Simulation summary

ZnLiPS4 (I-4)
functional: r²SCAN
mean atomic volume: 21.3 A^3/atom
measured: volume = 20.96 Å³/atom (diffraction)

KLiBeF4 (P63)
functional: r²SCAN
density: 2.32 g/cc
E_hull (compound itself excluded from the hull): -1 meV/atom
cohesive energy per atom: 4.72 eV per atom